{"formula": "Co₂Fe₀.₇₅Hf₀.₂₅Al", "sg": "Fm3̄m, no. 225", "case": "random solid solution", "xc": "DFT-r2SCAN", "volume [Å³ per atom]": 11.9}
{"formula": "V₃Si₀.₂₅Sn₀.₇₅", "sg": "Pm3̄n, no. 223", "case": "random solid solution", "xc": "DFT-r2SCAN", "volume [Å³ per atom]": 14.9}
{"formula": "schafarzikite-type MnSb₂O₄", "xc": "r2SCAN+U", "volume [Å³ per atom]": 16.5}
{"formula": "NiRhSi", "sg": "Pnma, no. 62", "case": "random solid solution", "xc": "DFT-r2SCAN", "volume [Å³ per atom]": 12.1}
{"formula": "Pd₀.₅Ni₀.₅Si", "sg": "Pnma, no. 62", "case": "random solid solution", "xc": "DFT-r2SCAN", "volume [Å³ per atom]": 13.4}
{"formula": "Pb(BF₄)Br", "sg": "C2/m, no. 12", "xc": "r2SCAN+rVV10", "volume [Å³ per atom]": 18.2}
{"formula": "Pt₀.₇₅Ni₀.₂₅Si", "sg": "Pnma, no. 62", "case": "random solid solution", "xc": "DFT-r2SCAN", "volume [Å³ per atom]": 14.3}
{"formula": "PtSbS", "sg": "P2₁3, no. 198", "xc": "DFT-r2SCAN", "volume [Å³ per atom]": 20.3}
{"formula": "LaRuPt", "sg": "Fd-3m", "case": "random alloy", "xc": "DFT-r2SCAN", "volume [Å³ per atom]": 19.4}
{"formula": "Zn0.875Cu0.125WO4", "sg": "P2/c", "case": "random alloy", "xc": "DFT-r2SCAN", "volume [Å³ per atom]": 10.9}
{"formula": "Mg₀.₇₅Zn₀.₂₅GeP₂", "sg": "I4̄2d, no. 122", "case": "random solid solution", "xc": "DFT-r2SCAN", "volume [Å³ per atom]": 21.5}
{"formula": "yttrium carbodiimide (Y₂(CN₂)₃)", "sg": "C2/m, no. 12", "xc": "DFT-r2SCAN", "volume [Å³ per atom]": 12.8}
{"formula": "Ta0.733Nb0.267N", "sg": "P-6m2", "case": "random alloy", "xc": "DFT-r2SCAN", "volume [Å³ per atom]": 10.8}
{"formula": "Sr6YMn0.25Sc0.75(BO3)6", "sg": "P-1", "case": "random alloy", "xc": "r2SCAN+U", "volume [Å³ per atom]": 12.5}
{"formula": "SnTaS₂", "sg": "P6₃/mmc, no. 194", "xc": "DFT-r2SCAN", "volume [Å³ per atom]": 21.0, "observed": "volume 20.49 Å³/atom (diffraction)"}
{"formula": "Pt₀.₂₅₄Ag₀.₇₄₆", "sg": "Fm3̄m, no. 225", "case": "random solid solution", "xc": "DFT-r2SCAN", "volume [Å³ per atom]": 16.6}
{"formula": "Ag₀.₀₆₇Be₀.₉₃₃Se", "sg": "F4̄3m, no. 216", "case": "random solid solution", "xc": "DFT-r2SCAN", "remark": "Its Ag was calculated without spin, though such an ion may have a moment. In our three tests the state with spin was the lower, so these values may be a wrong state's", "volume [Å³ per atom]": 17.7}
{"formula": "La₂NI₂Br", "sg": "C2/m, no. 12", "xc": "r2SCAN+rVV10", "volume [Å³ per atom]": 31.4}
{"formula": "NbVCAs", "sg": "P6₃/mmc, no. 194", "case": "random solid solution", "xc": "DFT-r2SCAN", "volume [Å³ per atom]": 13.1}
{"formula": "CeB₂C₂", "sg": "P4/mbm, no. 127", "xc": "DFT-r2SCAN", "volume [Å³ per atom]": 11.1, "observed": "volume 11.22 Å³/atom (diffraction)"}
{"formula": "LaFe4P12", "sg": "Im-3", "xc": "DFT-r2SCAN", "volume [Å³ per atom]": 14.0, "observed": "volume 14.13 Å³/atom (diffraction)"}
{"formula": "Nb₃Si₀.₅B₁.₅", "sg": "P4/mbm, no. 127", "case": "random solid solution", "xc": "DFT-r2SCAN", "volume [Å³ per atom]": 13.5}
{"formula": "Cu₂HgSnTe₂.₅S₁.₅", "sg": "I4̄2m, no. 121", "case": "random solid solution", "xc": "r2SCAN+rVV10", "volume [Å³ per atom]": 26.2}
{"formula": "GaVO4", "sg": "C2/m", "xc": "DFT-r2SCAN", "volume [Å³ per atom]": 11.3}
{"formula": "W₀.₅Mo₀.₅B", "sg": "Cmcm, no. 63", "case": "random solid solution", "xc": "DFT-r2SCAN", "volume [Å³ per atom]": 10.3}
{"formula": "RhAt₃", "sg": "C2/m, no. 12", "xc": "r2SCAN+rVV10", "volume [Å³ per atom]": 35.2}
{"formula": "InP0.378Sb0.622", "sg": "F-43m", "case": "random alloy", "xc": "r2SCAN+rVV10", "volume [Å³ per atom]": 30.9}
{"formula": "SrNb0.75Ti0.25O3", "sg": "Pm-3m", "case": "random alloy", "xc": "DFT-r2SCAN", "volume [Å³ per atom]": 12.8}
{"formula": "Sr3Ga2P4", "sg": "C2/c", "xc": "DFT-r2SCAN", "volume [Å³ per atom]": 25.0}
{"formula": "Zr₂NiP", "sg": "P2₁/m, no. 11", "xc": "DFT-r2SCAN", "volume [Å³ per atom]": 16.7}
{"formula": "tellurium (Te)", "sg": "P6₃mc, no. 186", "xc": "r2SCAN+rVV10", "volume [Å³ per atom]": 33.6, "observed": "Te (P3121): volume 33.99 Å³/atom (diffraction)"}
{"formula": "Nb0.75V2.25B4", "sg": "Immm", "case": "random alloy", "xc": "DFT-r2SCAN", "volume [Å³ per atom]": 9.0}